First-principles data

| Formula | Space group | Case | Theory | Remark | Theoretical band gap Eg [eV] | observed |
|---|---|---|---|---|---|---|
| BaSrPtBr | P2₁/m | on the lattice of BaSrPtI | HSE06 | - | 0.00 | - |
| Cd₄S₂SeTe | R3m | - | r2SCAN | - | 0.34 | - |
| LiScIrSb | F-43m | - | HSE06 | - | 1.39 | - |
| open-framework silicon (Si24) | Cmcm | +1.6% uniaxial strain along [010] | DD-r²SCANH | - | 1.13 | unstrained Si (open-framework Si24, Cmcm): band gap = 1.3 eV (quasidirect) |
| LaSc₂Ga₂N₅ | R-3m | - | GW (G0W0 from r²SCAN) | - | 0.56 | - |
| VMoP₂ | Imm2 | - | optB88-vdW | - | 0.00 | - |
| WRh₅Al₄ | P4/mmm | - | HSE06 | - | 0.00 | - |
| Te₄O₉ | R-3 | - | r²SCAN+D3(BJ) | - | 2.86 | - |
| RhRu | Pm-3m | on the lattice of RhAl | r²SCAN+SOC | - | 0.00 | - |
| Cd₄Hg₃S₆Se | R3m | at 1 GPa | HSE06 | - | 0.68 | - |
| Ru2Pt | P63/mmc | - | OFR2 | - | 0.00 | - |
| Mg₃Mn₂HgS₆ | P3m1 | - | HSE06 | not the ground state | 2.05 | - |
| Sc₂NbGaC | P4/mmm | - | r2SCAN | - | 0.00 | - |
| silver zinc tin sulfide (Ag₂ZnSnS₄) | I-42m | +1.5% biaxial strain in the (001) plane, other dimensions held | r2SCAN | - | 0.62 | - |
| Hf₂NbRh₆Zn₃ | Immm | - | HSEsol | - | 0.00 | - |
| arsenic dioxide (AsO₂) | C2/c | - | DD-RSH-CAM | - | 4.22 | - |
| CsBi₂F₇ | Cmmm | - | HSE06 | - | 4.90 | - |
| CaY₄Se₇ | Cm | - | revPBE0 | - | 2.16 | - |
| TiSn2S3Se3 | P3m1 | - | B1WC | - | 1.01 | - |
| Tl₂Te₅ | I4/m | - | revM06 | - | 2.04 | - |
| half-Heusler LaPdBi | - | - | LDA | - | 0.32 | band gap = 0.05 eV (polycrystal, Arrhenius slope of high-temperature resistivity) |
| ordered BaSe₀.₅Te₀.₅ | R-3m | on the lattice of Pb2SeTe | WC | - | 0.84 | - |
| AuTlI₄ | C2/m | - | TASK | - | 0.67 | - |
| zinc telluride (ZnTe) | P6₄22 | - | HSE06 | - | 1.34 | ZnTe (F-43m): band gap = 2.2 eV (approximate) |
| CdScGaSe₂Te₂ | C2 | - | HSE06 | - | 2.32 | - |
| Hg₃As₂I₂ | C2/m | at 3 GPa | vdW-DF2 | - | 0.00 | - |
| CsRbLi₂Hg₂Se₄ | Cmm2 | - | vdW-DF3-opt2 | - | 1.74 | - |
| Sn₂S | P6₃/mmc | - | HSE12 | - | 0.00 | - |
| SrPb₄Se₅ | Immm | - | PBEsol | - | 0.80 | - |
| cristobalite-type PNO | I2₁2₁2₁ | +1.6% uniaxial strain along [100] | PBEsol | - | 5.06 | - |
| BaAgO₂ | P4/mmm | - | HSE12s+SOC | - | 0.00 | - |
| Ge9Si | R3m | - | HSE06 | - | 0.86 | - |